First-principles data

Calculations on Tl2S (space group P31m) with r2SCAN+rVV10 yield a shear modulus G of 10.7 GPa, a Young's modulus E of 27.7 GPa, a Poisson coefficient of 0.29, a mass density of 8.43 g/cm^3, a bulk modulus under hydrostatic loading of 22.1 GPa and a universal elastic anisotropy index of 2.4. Experimentally, Tl2S (R-3) has a density of 8460 kg/m³ (298 K).
With r2SCAN+U, we obtain for Sr3CaMn2O8 (space group P4mm) a shear modulus G of 87.2 GPa, a Young's modulus E of 217 GPa, a Poisson coefficient of 0.25, a mass density of 5.13 g/cm^3, a bulk modulus under hydrostatic loading of 142 GPa and a universal elastic anisotropy index of 0.09.
Calculations on MgSrO2 (space group No. 62) with r2SCAN yield a shear modulus G of 46.6 GPa, a Young's modulus E of 113 GPa, a Poisson coefficient of 0.22, a mass density of 4.33 g/cm^3, a bulk modulus under hydrostatic loading of 59.0 GPa and a universal elastic anisotropy index of 2.5.
With r2SCAN+U, we obtain for bixbyite-type Cr2O3 a shear modulus G of 116 GPa, a Young's modulus E of 296 GPa, a Poisson coefficient of 0.28, a mass density of 5.03 g/cm^3, a bulk modulus under hydrostatic loading of 219 GPa and a universal elastic anisotropy index of 0.07. In the lab, Cr2O3 (R-3c) shows a Young's modulus of 314 GPa (experimental value quoted through Pina et al.). In the lab, Cr2O3 (corundum, R-3c) shows a bulk modulus of 224 GPa. In the lab, Cr2O3 (eskolaite, R-3c) shows a density of 5.21 g/cm³ (298 K). In the lab, Cr2O3 (α-Al2O3 type (trigonal), R-3c) shows a shear modulus of 123.2 GPa (single crystal, 293 K, Hill average, ultrasonic pulse) and a Poisson's ratio of 0.276 (single crystal, 293 K, Hill average, ultrasonic pulse).
Calculations on Cu3Pt4Hf (space group No. 139) with r2SCAN yield a shear modulus G of 70.4 GPa, a Young's modulus E of 190 GPa, a Poisson coefficient of 0.35, a mass density of 16.5 g/cm^3, a bulk modulus under hydrostatic loading of 209 GPa and a universal elastic anisotropy index of 0.83.
With r2SCAN, we obtain for AgCu4Sb (space group No. 216) a shear modulus G of 47.6 GPa, a Young's modulus E of 126 GPa, a Poisson coefficient of 0.33, a mass density of 9.32 g/cm^3, a bulk modulus under hydrostatic loading of 121 GPa and a universal elastic anisotropy index of 0.09.
With r2SCAN+U, we obtain for MoMn2Sr3O9 (space group No. 164) a shear modulus G of 85.7 GPa, a Young's modulus E of 218 GPa, a Poisson coefficient of 0.27, a mass density of 5.56 g/cm^3, a bulk modulus under hydrostatic loading of 157 GPa and a universal elastic anisotropy index of 0.05.
Calculations on CoCrS2 (space group P-4m2) with r2SCAN+rVV10 yield a shear modulus G of 23.3 GPa, a Young's modulus E of 57.3 GPa, a Poisson coefficient of 0.23, a mass density of 4.06 g/cm^3, a bulk modulus under hydrostatic loading of 28.2 GPa and a universal elastic anisotropy index of 3.3.